Computed values

[LDA] YInAl2N4 (yttrium indium aluminum nitride) in #82: volume = 12.8 Å³ per atom
[mBEEF] B5N3PAs in Imm2, +1.5% biaxial strain in the (100) plane: volume = 8.5 Å³ per atom
[r2SCAN] tetragonal silicon(IV) sulfide, -1.6% isotropic strain within the (100) plane: volume = 21.7 Å³ per atom [expt.: unstrained SiS2 (I-42d): volume 21.34 Å³/atom (diffraction)]
[MACE-MPA-0 (machine-learned potential)] Ag7Si (silver silicide) in #225: volume = 17.6 Å³ per atom
[r2SCAN] Lu2BiSbO8 in #5: volume = 12.3 Å³ per atom
[PBEsol] InGaN2 (indium gallium nitride) in #156, -2% uniaxial deformation along [0001]: volume = 13.2 Å³ per atom
[vdW-DF3-opt2] Sn2SiS2Se4 in #156: volume = 23.5 Å³ per atom
[AM05] Zr2O in P-3m1: volume = 15.7 Å³ per atom
[r2SCAN] GaAl2BP4 in #25, at 1.5 GPa: volume = 17.8 Å³ per atom
[r2SCAN] Au2AgZn intermetallic in #123: volume = 16.5 Å³ per atom
[PET-OMAD-S (machine-learned potential)] B5N4P in #44: volume = 6.9 Å³ per atom
[PBEsol] Li4SrSb2 (lithium strontium antimonide) in #166: volume = 22.5 Å³ per atom
[SCAN+rVV10] ZnP2Te in #160: volume = 21.5 Å³ per atom
[MACE-MPA-0 (machine-learned potential)] Ca2SnSe2S in #44: volume = 26.4 Å³ per atom
[r²SCAN+rVV10] Sc2NiZnSi2 in Pmm2: volume = 15.6 Å³ per atom
[PET-OMAD-S+D3(BJ) (machine-learned potential)] Li2Ag2TiS4 (lithium silver titanium sulfide) in #121: volume = 18.7 Å³ per atom
[PBEsol] Cs4Na2Li2TeSe3 in #42, at 1.5 GPa: volume = 30.0 Å³ per atom
[PBEsol] CuIr3 intermetallic in #65, +1.2% uniaxial deformation along [100]: volume = 13.6 Å³ per atom
[PET-OMat-S (machine-learned potential)] Ba2AuIn3 intermetallic in #8, at 2 GPa: volume = 30.3 Å³ per atom
[OFR2] HfMnAuRh intermetallic in #216: volume = 16.4 Å³ per atom
[WC] MgHg3S2Se2 in #160: volume = 27.1 Å³ per atom
[PET-OMat-S (machine-learned potential)] ZrPd5 intermetallic in #65: volume = 16.0 Å³ per atom
[MACE-MPA-0 (machine-learned potential)] ZnZrRh in P4/nmm: volume = 16.7 Å³ per atom
[r2SCAN] GeSi3 in #115: volume = 20.7 Å³ per atom
[HSE06] In4SOTe4 in #44: volume = 40.6 Å³ per atom
[MS1] AgPtCu4 intermetallic in #216: volume = 12.7 Å³ per atom
[vdW-DF2] Pd6CuAu2Zn3 intermetallic in #65: volume = 16.8 Å³ per atom
[rMS-RPBEl] Y2NiGa intermetallic in #123: volume = 21.2 Å³ per atom
[TM] LaRhNiZn intermetallic in #160: volume = 18.5 Å³ per atom
[r2SCAN] indium gallium zinc oxide in #160, -3% isotropic strain within the (11-20) plane: volume = 11.4 Å³ per atom
[HSE06+D3(BJ)] Zr2SSeTe2 in P3m1, +0.5% uniaxial strain along [11-20]: volume = 25.4 Å³ per atom
[r2SCAN] TaPt2 intermetallic in #71, at 6 GPa: volume = 15.5 Å³ per atom [expt.: TaPt2 (Cmcm) at ambient pressure: volume 15.90 Å³/atom (diffraction)]